Calculated properties

According to HSE06, gadolinium zirconate pyrochlore has a theoretical E_g^dir of 4.70 eV.
According to r2SCAN, rhodium(III) fluoride (RhF3) (space group R-3c) has a theoretical E_g^dir of 1.51 eV.
According to r2SCANh, ThTe4 (space group P4/nbm) has a theoretical E_g^dir of 1.49 eV, a theoretical band gap in the presence of spin-orbit coupling of 1.17 eV, a calculated density of 6.73 g/cm^3 and a ΔE vs. competing phases of 64 meV/atom.
According to PBE0, Al2PI2Br (space group I-42d) has a theoretical E_g^dir of 4.07 eV, a calculated density of 3.62 g/cm^3 and a ΔE vs. competing phases of 60 meV/atom.
At the HSE06 level, Cd3(SH)S2Cl (space group Pm) shows a theoretical E_g^dir of 2.74 eV and a theoretical band gap in the presence of spin-orbit coupling of 2.72 eV.
According to HSE06, LiCuZnAl2S5 (space group C2221) has a theoretical E_g^dir of 3.17 eV, a calculated density of 3.01 g/cm^3 and a ΔE vs. competing phases of 39 meV/atom.
According to HSE06, BeGeN2 (space group Pna21) has a theoretical E_g^dir of 5.03 eV and a theoretical band gap in the presence of spin-orbit coupling of 5.03 eV. In the lab, BeGeN2 (Pmc21) shows a band gap of 4.9 eV (powder, diffuse reflectance).
According to HSE06, Ba2GeS4 (space group Pnma) has a theoretical E_g^dir of 3.39 eV.
According to r2SCAN, ditin(II) oxide sulfate (Sn2O(SO4)) (space group P-421c) has a theoretical E_g^dir of 3.95 eV.
According to HSE06, TiNb2MoO10 (space group P21/m) has a theoretical E_g^dir of 3.84 eV.
At the HSE06 level, LaB3N4 (space group P-62c) shows a theoretical E_g^dir of 2.68 eV and a theoretical band gap in the presence of spin-orbit coupling of 2.64 eV.
According to HSE06, ZnGa2SnN4 (space group Pmn21) has a theoretical E_g^dir of 2.11 eV.
At the HSE06 level, LiHg2AlO4 (space group Pma2) shows a theoretical E_g^dir of 3.30 eV.
According to r2SCAN+U, CoRh2O4 (space group Fd-3m) has a theoretical E_g^dir of 1.28 eV.
According to HSE06, CaGdLuO4 (space group Pnma) has a theoretical E_g^dir of 4.53 eV and a theoretical band gap in the presence of spin-orbit coupling of 4.38 eV.
According to HSE06, Ba3Ge2S2 (space group P2/c) has a theoretical E_g^dir of 0.54 eV and a theoretical band gap in the presence of spin-orbit coupling of 0.49 eV.
According to HSE06, CuBe2InSe4 (space group I-4) has a theoretical E_g^dir of 2.11 eV, a calculated density of 5.18 g/cm^3 and a ΔE vs. competing phases of 23 meV/atom.
At the HSE06 level, Hf5O9S (space group Pca21) shows a theoretical E_g^dir of 3.27 eV.
According to PBE0, Rb2HfO2(O2) (space group C2/c) has a theoretical E_g^dir of 6.15 eV, a calculated density of 5.38 g/cm^3 and a ΔE vs. competing phases of 24 meV/atom.
At the HSE06 level, CuAl2AsSe2 (space group I-4m2) shows a theoretical E_g^dir of 1.83 eV, a calculated density of 4.36 g/cm^3 and a ΔE vs. competing phases of 15 meV/atom.
At the HSE06 level, Pr3ErO6 (space group R-3) (remark: 4f levels left out) shows a theoretical E_g^dir of 5.50 eV and a theoretical band gap in the presence of spin-orbit coupling of 5.43 eV.
According to HSE06, Al2TiTe4 (space group R3m) has a theoretical E_g^dir of 0.28 eV.
According to HSE06, ordered Mg0.2Zn0.8Se (space group Pmn21) has a theoretical E_g^dir of 2.41 eV.
At the HSE06 level, CsNb3O6 (space group P-62m) shows a theoretical E_g^dir of 0.97 eV.